Computed values

rhombohedral Rb2Mn4O3F9 (#146) by r2SCAN+U → D_calc 3.84 g/cm^3, E_compound − E_competing phases 47 meV per atom
tetragonal La5NiPb2 (#140) by DFT (r2SCAN) → total magnetic moment per atom 0.1 μB/atom
orthorhombic BaMgMnBi2 (#62) by DFT (r2SCAN) → V/N 32 A^3/atom
cubic KBaBi6 (#225) by DFT (r2SCAN) → formation energy from the elements -0.3 eV per atom
Ba2ZrReO6 (Fm-3m) by PBE0 → largest local moment 1.43 μB, volume magnetization μ0M 0.00 T, min(E_non-FM) − EFM -78 meV per magnetic atom
monoclinic Ta4Rh5Si3 (#6), nonmagnetic calculation by DFT-PBE → V/N 15 A^3/atom
tetragonal EuSnP (#129) by DFT (r2SCAN) → formation energy from the elements -0.9 eV per atom
K4CuO2I2 (Ibam) by DFT (r2SCAN) → total magnetic moment per atom 0.0 μB/atom
hexagonal Y3Mn3Ga2B (#189) by DFT (r2SCAN) → D_calc 5.64 g/cm^3, E_coh per atom 4.14 eV per atom, density of states at the Fermi energy 0.34 per eV per atom
hexagonal BSe (#194) by DFT (r2SCAN) → calculated smallest direct band-gap energy Eg,dir 3.12 eV
tetragonal NaGaO2 (#122) by DFT (r2SCAN) → V/N 13 A^3/atom; vs observed: NaGaO2 (Pna21): volume = 13.12 Å³/atom (diffraction)
trigonal VMoOsB6 (#156), nonmagnetic calculation by DFT (r2SCAN) → calculated VBM–CBM gap 0.0 eV
hexagonal CuBe3 (#194) by DFT-PBE → bulk modulus 135 GPa
tetragonal CrTcO4 (#109) by r2SCAN+U (remark: the magnetic order is undecided) → largest local moment 2.30 μB, volume magnetization μ0M 0.19 T, modulus of the electron spin polarization P(EF) 99 %, min(E_non-FM) − EFM -10 meV per magnetic atom
Zr3Zn2 (P42/mnm) by DFT-PBE → V/N 20 A^3/atom
monoclinic MnFe4F15 (#5) by r2SCAN+U → calculated VBM–CBM gap 1.4 eV